{"formula": "MnH2O2", "sg": "P-3m1", "case": "in the unit cell of MgH2O2", "xc": "rev-vdW-DF2", "remark": "doubtful", "directionally averaged hole effective mass (harmonic mean) [m_e]": 1.593}
{"formula": "AlVN2H", "sg": "P-6m2", "xc": "PET-OMat-S (machine-learned potential)", "Voigt–Reuss–Hill shear modulus [GPa]": 76.48, "E_VRH [GPa]": 202.2, "elastic stiffness constant C11 [GPa]": 288.2, "elastic stiffness constant C12 [GPa]": 141.1, "elastic stiffness constant C13 [GPa]": 60.42, "elastic stiffness constant C33 [GPa]": 656.4}
{"formula": "MgCuO2", "sg": "P4mm", "case": "at a pressure of 16 GPa", "xc": "LDA", "calculated VBM–CBM gap [eV]": 0.00}
{"formula": "NiCu", "sg": "P-6m2", "xc": "WC", "volume per atom [A^3/atom]": 10.8}
{"formula": "cubic perovskite SrTiO3", "xc": "PBEsol", "remark": "doubtful", "frequency of the lowest Γ-point optical mode (negative values denote imaginary frequencies) [cm^-1]": -67.52}
{"formula": "CdZn5O6", "sg": "Pmm2", "xc": "PBE", "volume per atom [A^3/atom]": 13.1}
{"formula": "Pb2MnHgO4", "sg": "P4/mmm", "case": "at 7.5 GPa", "xc": "mBJ", "magnetic moment per atom [Bohr magnetons per atom]": 0.00}
{"formula": "B2NP", "sg": "P-6m2", "xc": "PBEsol", "remark": "doubtful: it includes the strain energy of another functional's geometry", "E_form [eV/atom]": 0.17}
{"formula": "α-Zr", "xc": "PBEsol", "lattice parameter a [Å]": 3.182, "c-axis length [Å]": 5.125, "density ρ [g/cm3]": 6.741, "mean NN distance [Å]": 3.153, "experimental value": "a = 3.231, c = 5.148 Å, density = 6.49 g/cm³ (hcp, 298 K)"}
{"formula": "Sc5N4P", "sg": "R-3m", "case": "biaxially strained by +4.5% in the (11-20) plane, cell otherwise fixed", "xc": "PBE", "mean NN distance [Å]": 2.306, "minimum first-shell distance around P [Å]": 2.756, "maximum first-shell bond length around phosphorus [Å]": 2.785}
{"formula": "β-Sn", "sg": "I41/amd", "xc": "PBE+D2", "volume per atom [A^3/atom]": 27.0, "experimental value": "volume = 27.05 Å³/atom (diffraction)"}
{"formula": "InBr", "sg": "Cmcm", "case": "under uniaxial strain of +1% in the [100] direction", "xc": "GW (G₀W₀@PBE)", "calculated smallest direct gap [eV]": 2.061, "experimental value": "unstrained InBr (Cmcm): smallest direct gap = 2.33 eV (2 K, polarised reflection)"}
{"formula": "ZrO2", "sg": "P42/nmc", "case": "+2% uniaxial strain along [001], other dimensions held", "xc": "rigid-ion Morse (force field)", "remark": "doubtful", "strain energy [meV per atom]": 8.929, "axial stress under uniaxial loading (tensile positive) [GPa]": 12.79}
{"formula": "cubic BaSnO3", "sg": "Pm-3m", "case": "started as Amm2", "xc": "PBE", "remark": "doubtful: it includes the strain energy of another functional's geometry", "E_form [eV/atom]": -2.11}
{"formula": "LaIr5", "sg": "P6/mmm", "case": "in the unit cell of LaNi5", "xc": "PBE", "mean NN distance [Å]": 2.531, "average distance from the Ir site to its first coordination shell [Å]": 2.473}
{"formula": "ordered Cd0.25Zn0.75O", "sg": "Cm", "xc": "PBEsol", "remark": "doubtful: the gap is so narrow that the bands may be inverted", "directionally averaged hole effective mass (harmonic mean) [m_e]": 0.193}
{"formula": "Al4O5", "sg": "Cmcm", "case": "at a pressure of 10 GPa", "xc": "PBEsol", "volume per atom [A^3/atom]": 9.6}
{"formula": "LiNi2P", "sg": "P-3c1", "xc": "PBE", "maximum local spin moment [Bohr magnetons]": 0.000}
{"formula": "GeSi2", "sg": "Imma", "xc": "GFN1-xTB (tight binding)", "frequency of the lowest Γ-point optical mode (negative values denote imaginary frequencies) [cm^-1]": 87.42}
{"formula": "bcc Rb", "xc": "PBEsol", "density ρ [g/cm3]": 1.650, "mean NN distance [Å]": 4.817, "lattice parameter a [Å]": 5.562, "⟨dNN⟩ (Rb site, 8-fold coordination) [Å]": 4.817, "experimental value": "density = 1.53 g/cm³ (bc cubic, 293 K), a = 5.7 Å (bcc)"}
{"formula": "NaSmS2", "sg": "P4/mmm", "case": "under biaxial strain of -0.8% in the (001) plane", "xc": "PET-OMat-S (machine-learned potential)", "strain energy [meV per atom]": 1.250, "direction-averaged in-plane stress σip (positive for tension) [GPa]": -1.085}
{"formula": "Fe2CuAl", "sg": "Pmmm", "xc": "MACE-MPA-0 (machine-learned potential)", "E_form [eV/atom]": -0.08}
{"formula": "InAuO", "sg": "P4/mmm", "xc": "LDA", "density of states within about 0.2 eV of the Fermi energy [states/eV per atom]": 0.340, "average Fermi velocity [10⁵ m/s]": 6.229}
{"formula": "GeAs2STe3", "case": "sheet, on the lattice of GeSb2STe3", "xc": "RPBE", "remark": "doubtful", "VBM depth below vacuum [eV]": 5.08}
{"formula": "nevskite (BiSe)", "case": "under biaxial strain of +0.8% in the (0001) plane", "xc": "PBE+D3(BJ)", "lattice parameter a [Å]": 4.251, "c-axis length [Å]": 22.40, "density ρ [g/cm3]": 8.184, "mean NN distance [Å]": 2.939, "minimum first-shell distance around Se [Å]": 2.876, "maximum first-shell bond length around selenium [Å]": 3.093, "experimental value": "unstrained BiSe (P-3m1): a = 5.99 Å (298 K); unstrained BiSe (nevskite, P-3m1): density = 8.31 g/cm³ (from X-ray cell)"}
{"formula": "B2 NiMn", "sg": "Pm-3m", "case": "at 8 GPa", "xc": "r2SCAN", "electronic density of states at the Fermi level N(EF) [states/eV per atom]": 0.564, "average Fermi velocity [10⁵ m/s]": 4.332, "degree of spin polarisation around EF [%]": -48.77, "maximum local spin moment [Bohr magnetons]": 3.770}
{"formula": "Sn3PtS8", "case": "sheet", "xc": "PBE", "electron affinity χ [eV]": 4.90}
{"formula": "B1 AgBr", "case": "under biaxial strain of +1% in the (111) plane", "xc": "GFN1-xTB (tight binding)", "remark": "without LO-TO splitting", "maximum zone-center phonon frequency (no LO-TO splitting) [cm^-1]": 65, "experimental value": "unstrained AgBr (Fm-3m): highest zone-centre phonon = 85 cm⁻¹ (25 K, far-infrared reflection)"}
{"formula": "ZrHf3Si8", "sg": "Cm", "case": "on the lattice of ZrTi3Si8", "xc": "PBEsol", "density of states within about 0.4 eV of the Fermi energy [states/eV per atom]": 0.216}
{"formula": "ordered Sn0.2Ge0.8S0.2Te0.8", "sg": "R3m", "xc": "LDA", "directionally averaged hole effective mass (harmonic mean) [m_e]": 0.298}
{"formula": "SrMgVO4", "sg": "I4mm", "xc": "PBE", "volume per atom [A^3/atom]": 12.2}
{"formula": "BaSi6N8", "sg": "Imm2", "xc": "PBE", "remark": "doubtful: it includes the strain energy of another functional's geometry", "E_form [eV/atom]": -1.04}